| crystal | space group | case | functional | result | experimental value |
|---|---|---|---|---|---|
| AlN | Fm-3m | -3% biaxial strain in the (001) plane | PET-MAD-S 1.6+D3(BJ) (machine-learned potential) | lowest optical phonon frequency at Γ (imaginary shown as negative) 342.2 cm-1 | - |
| MnZnOTe | P3m1, trigonal | +2% biaxial strain parallel to (0001) | PBE | DOS within ~0.2 eV of EF 0.047 states/eV per atom; DOS spin polarization near EF 72.41 %; largest atomic spin magnetic moment 4.443 μB; strain energy 4.502 meV atom⁻¹; mean in-plane stress (negative in compression) 1.865 GPa | - |
| Y5ScTa2O14 | C2/m, monoclinic | - | PBEsol | formation energy from the elements -3.45 eV/atom | - |
| ordered Hf0.5Zr0.5O2 | I-4m2, tetragonal | - | PBEsol | theoretical minimum direct energy gap 4.168 eV | - |
| NbMo5IrPt | Pmm2, orthorhombic | - | r2SCAN | formation energy from the elements -0.17 eV/atom | - |
| Hf3AuZn2 | P-3m1 | - | SevenNet-l3i5 (machine-learned potential) | volume 18.9 Å3/atom | - |
| TiTaO4 | P-4m2 | at 16 GPa | PET-OMat-S (machine-learned potential) | volume 9.6 Å3/atom | - |
| NbCo2Pt | P4/mmm, tetragonal | - | PBEsol | volume 12.8 Å3/atom | - |
| hexagonal molybdenum phosphide | - | - | PBE | bulk modulus B 218 GPa | bulk modulus 213 GPa (WC-type hexagonal, powder, 300 K, high-pressure synchrotron XRD) |
| PtNi2Al3 | Fmm2 | - | PBEsol | theoretical E_gap 0.00 eV | - |
| ordered GaAs0.6Sb0.4 | R3m, rhombohedral | +3.6% biaxial strain parallel to (11-20) | r2SCAN | volume 26.6 Å3/atom | - |
| Zr4C3N | R-3m, rhombohedral | - | PBEsol | DOS within ~0.2 eV of EF 0.167 states/eV per atom | - |